Computed values

BaPtSb (barium platinum antimonide) [P-6m2, hexagonal]
functional: DFT (r2SCAN)
phonon-limited resistivity along the most conductive direction at room temperature: 30.21 μΩ-cm
maximum-to-minimum directional resistivity ratio: 11.88
Ziman resistivity ρe-ph at T = 77 K (r²SCAN): 9.79 μΩ-cm
r2SCAN phonon-limited TCR at room temperature: 0.34 % per K
Drude relaxation time at room temperature (r2SCAN): 6.1 fs
ħω_p (r²SCAN): 4.30 eV

intermetallic Li3Pd4Pb [P4/mmm, tetragonal]
functional: DFT (PBEsol)
phonon-limited resistivity along the most conductive direction at room temperature: 5.52 μΩ-cm
maximum-to-minimum directional resistivity ratio: 1.73
Ziman resistivity ρe-ph at T = 77 K: 1.47 μΩ-cm
phonon-limited TCR at room temperature: 0.36 % per K
τ_Drude(300 K): 19.1 fs
PBEsol plasma energy: 5.77 eV

intermetallic CaNi3Ga2 [P6/mmm, hexagonal]
functional: DFT (r2SCAN)
phonon-limited resistivity along the most conductive direction at room temperature: 4.59 μΩ-cm
maximum-to-minimum directional resistivity ratio: 7.81
Ziman resistivity ρe-ph at T = 77 K (r²SCAN): 1.89 μΩ-cm
r2SCAN phonon-limited TCR at room temperature: 0.36 % per K
Drude relaxation time at room temperature (r2SCAN): 18.6 fs
ħω_p (r²SCAN): 4.90 eV

ScZrN2 (scandium zirconium nitride) [P4/mmm, tetragonal]
functional: DFT (PBEsol)
phonon-limited resistivity along the most conductive direction at room temperature: 9.33 μΩ-cm
maximum-to-minimum directional resistivity ratio: 1.07
ρ(300 K) for 8 nm × 8 nm wire: 18.3 μΩ-cm

Zr2AsN [P6_3/mmc, hexagonal]
functional: DFT (PBEsol)
phonon-limited resistivity along the most conductive direction at room temperature: 16.55 μΩ-cm
maximum-to-minimum directional resistivity ratio: 1.23
Ziman resistivity ρe-ph at T = 77 K: 1.62 μΩ-cm
phonon-limited TCR at room temperature: 0.42 % per K
τ_Drude(300 K): 25.9 fs
PBEsol plasma energy: 3.27 eV

Mg2Zr2C [P-3m1]
functional: DFT (PBEsol)
phonon-limited resistivity along the most conductive direction at room temperature: 20.67 μΩ-cm
maximum-to-minimum directional resistivity ratio: 2.49
Ziman resistivity ρe-ph at T = 77 K: 3.22 μΩ-cm
phonon-limited TCR at room temperature: 0.39 % per K
τ_Drude(300 K): 16.4 fs
PBEsol plasma energy: 3.40 eV

YbNi2P2 (ytterbium nickel phosphide) [I4/mmm, tetragonal]
functional: DFT (r2SCAN)
phonon-limited resistivity along the most conductive direction at room temperature: 7.61 μΩ-cm
maximum-to-minimum directional resistivity ratio: 1.85
Ziman resistivity ρe-ph at T = 77 K (r²SCAN): 1.42 μΩ-cm
r2SCAN phonon-limited TCR at room temperature: 0.38 % per K
Drude relaxation time at room temperature (r2SCAN): 25.3 fs
ħω_p (r²SCAN): 4.20 eV

Ba2GaSi3 (barium gallium silicide) [P3m1, trigonal]
functional: DFT (PBEsol)
phonon-limited resistivity along the most conductive direction at room temperature: 41.14 μΩ-cm
maximum-to-minimum directional resistivity ratio: 3.16
Ziman resistivity ρe-ph at T = 77 K: 8.87 μΩ-cm
phonon-limited TCR at room temperature: 0.36 % per K
τ_Drude(300 K): 9.0 fs
PBEsol plasma energy: 3.20 eV

Li4PdPt3H4 (lithium palladium platinum hydride) [P4/mmm, tetragonal]
functional: DFT (PBEsol)
phonon-limited resistivity along the most conductive direction at room temperature: 2.13 μΩ-cm
maximum-to-minimum directional resistivity ratio: 2.18
Ziman resistivity ρe-ph at T = 77 K: 0.45 μΩ-cm
phonon-limited TCR at room temperature: 0.509 % per K
τ_Drude(300 K): 23.9 fs
PBEsol plasma energy: 7.83 eV

YbGaAl [P-3m1]
functional: DFT (PBEsol)
phonon-limited resistivity along the most conductive direction at room temperature: 13.75 μΩ-cm
maximum-to-minimum directional resistivity ratio: 2.80
Ziman resistivity ρe-ph at T = 77 K: 2.68 μΩ-cm
phonon-limited TCR at room temperature: 0.368 % per K
τ_Drude(300 K): 50.2 fs
PBEsol plasma energy: 2.36 eV

Zr2N (zirconium nitride) [I4_1/amd, tetragonal]
functional: DFT (PBEsol)
phonon-limited resistivity along the most conductive direction at room temperature: 34.83 μΩ-cm
maximum-to-minimum directional resistivity ratio: 1.03
Ziman resistivity ρe-ph at T = 77 K: 4.46 μΩ-cm
phonon-limited TCR at room temperature: 0.40 % per K
τ_Drude(300 K): 13.4 fs
PBEsol plasma energy: 3.21 eV

Ca2MgPt3 [R-3m]
functional: DFT (PBEsol)
phonon-limited resistivity along the most conductive direction at room temperature: 8.84 μΩ-cm
maximum-to-minimum directional resistivity ratio: 1.94
ρ(300 K) for 8 nm × 8 nm wire: 21.7 μΩ-cm

intermetallic BaIn2Al2 [I4/mmm, tetragonal]
functional: DFT (PBEsol)
phonon-limited resistivity along the most conductive direction at room temperature: 13.44 μΩ-cm
maximum-to-minimum directional resistivity ratio: 3.19
Ziman resistivity ρe-ph at T = 77 K: 3.18 μΩ-cm
phonon-limited TCR at room temperature: 0.356 % per K
τ_Drude(300 K): 18.4 fs
PBEsol plasma energy: 3.91 eV

LiSr2PdH5 [Pmmm]
functional: DFT (r2SCAN)
phonon-limited resistivity along the most conductive direction at room temperature: 37.83 μΩ-cm
maximum-to-minimum directional resistivity ratio: 3.71
Ziman resistivity ρe-ph at T = 77 K (r²SCAN): 4.23 μΩ-cm
r2SCAN phonon-limited TCR at room temperature: 0.539 % per K
Drude relaxation time at room temperature (r2SCAN): 9.6 fs
ħω_p (r²SCAN): 3.08 eV

intermetallic PdCu3Be2 [P4/mmm, tetragonal]
functional: DFT (r2SCAN)
phonon-limited resistivity along the most conductive direction at room temperature: 6.56 μΩ-cm
maximum-to-minimum directional resistivity ratio: 1.01
Ziman resistivity ρe-ph at T = 77 K (r²SCAN): 0.90 μΩ-cm
r2SCAN phonon-limited TCR at room temperature: 0.393 % per K
Drude relaxation time at room temperature (r2SCAN): 13.8 fs
ħω_p (r²SCAN): 7.34 eV

La6InGa [P4/mmm]
functional: DFT (PBEsol)
phonon-limited resistivity along the most conductive direction at room temperature: 125.39 μΩ-cm
maximum-to-minimum directional resistivity ratio: 1.12
Ziman resistivity ρe-ph at T = 77 K: 31.15 μΩ-cm
phonon-limited TCR at room temperature: 0.338 % per K
τ_Drude(300 K): 2.4 fs
PBEsol plasma energy: 3.92 eV

TiNbB4 (titanium niobium boride) [P6/mmm, hexagonal]
functional: DFT (PBEsol)
phonon-limited resistivity along the most conductive direction at room temperature: 5.24 μΩ-cm
maximum-to-minimum directional resistivity ratio: 1.04
Ziman resistivity ρe-ph at T = 77 K: 0.23 μΩ-cm
phonon-limited TCR at room temperature: 0.51 % per K
τ_Drude(300 K): 20.3 fs
PBEsol plasma energy: 6.73 eV

NbH (niobium hydride) [I-4m2, tetragonal]
functional: DFT (PBEsol)
phonon-limited resistivity along the most conductive direction at room temperature: 8.43 μΩ-cm
maximum-to-minimum directional resistivity ratio: 1.52
Ziman resistivity ρe-ph at T = 77 K: 1.25 μΩ-cm
phonon-limited TCR at room temperature: 0.38 % per K
τ_Drude(300 K): 16.2 fs
PBEsol plasma energy: 5.63 eV

NbN (niobium nitride) [P-62m, hexagonal]
functional: DFT (PBEsol)
phonon-limited resistivity along the most conductive direction at room temperature: 15.16 μΩ-cm
maximum-to-minimum directional resistivity ratio: 1.09
Ziman resistivity ρe-ph at T = 77 K: 1.02 μΩ-cm
phonon-limited TCR at room temperature: 0.46 % per K
τ_Drude(300 K): 32.0 fs
PBEsol plasma energy: 3.13 eV
measured: NbN (Fm-3m): plasma energy = 8.89 eV (film, Drude-Lorentz fit to a published dielectric function)

IrTe2 [P-3m1]
functional: DFT (r2SCAN)
phonon-limited resistivity along the most conductive direction at room temperature: 37.63 μΩ-cm
maximum-to-minimum directional resistivity ratio: 2.08
Ziman resistivity ρe-ph at T = 77 K (r²SCAN): 9.22 μΩ-cm
r2SCAN phonon-limited TCR at room temperature: 0.346 % per K
Drude relaxation time at room temperature (r2SCAN): 4.8 fs
ħω_p (r²SCAN): 4.76 eV
measured: plasma energy = 4.84 eV (roughly, in the basal plane, at 300 K, by optical reflectance, on a single crystal)

ScNi2B2C [I4/mmm, tetragonal]
functional: DFT (PBEsol)
phonon-limited resistivity along the most conductive direction at room temperature: 44.01 μΩ-cm
maximum-to-minimum directional resistivity ratio: 1.05
Ziman resistivity ρe-ph at T = 77 K: 5.71 μΩ-cm
phonon-limited TCR at room temperature: 0.406 % per K
τ_Drude(300 K): 5.4 fs
PBEsol plasma energy: 4.49 eV

PaBeC (protactinium beryllium carbide) [Cmcm, orthorhombic]
functional: DFT (PBEsol)
phonon-limited resistivity along the most conductive direction at room temperature: 22.35 μΩ-cm
maximum-to-minimum directional resistivity ratio: 6.26
Ziman resistivity ρe-ph at T = 77 K: 4.84 μΩ-cm
phonon-limited TCR at room temperature: 0.39 % per K
τ_Drude(300 K): 9.6 fs
PBEsol plasma energy: 3.85 eV

intermetallic Pd2AuIn [I4/mmm, tetragonal]
functional: DFT (PBEsol)
phonon-limited resistivity along the most conductive direction at room temperature: 3.64 μΩ-cm
maximum-to-minimum directional resistivity ratio: 1.81
Ziman resistivity ρe-ph at T = 77 K: 1.03 μΩ-cm
phonon-limited TCR at room temperature: 0.347 % per K
τ_Drude(300 K): 23.4 fs
PBEsol plasma energy: 6.35 eV

Y3InN (yttrium indium nitride) [Pm-3m, cubic]
functional: DFT (PBEsol)
phonon-limited resistivity along the most conductive direction at room temperature: 22.59 μΩ-cm
maximum-to-minimum directional resistivity ratio: 1.00
Ziman resistivity ρe-ph at T = 77 K: 2.87 μΩ-cm
phonon-limited TCR at room temperature: 0.39 % per K
τ_Drude(300 K): 21.8 fs
PBEsol plasma energy: 3.15 eV